DFT results

When InNSc3 (Pm-3m) is measured, the volume is 17.60 Å³/atom (diffraction). AM05 predicts that inverse perovskite InNSc$_3$ has an atomic volume of 17 Å³ per atom.
PET-OMat-S (machine-learned potential) predicts that Ag$_3$Bi$_6$Ni$_2$Pt (space group R$\bar{3}$) has an atomic volume of 24 Å³ per atom.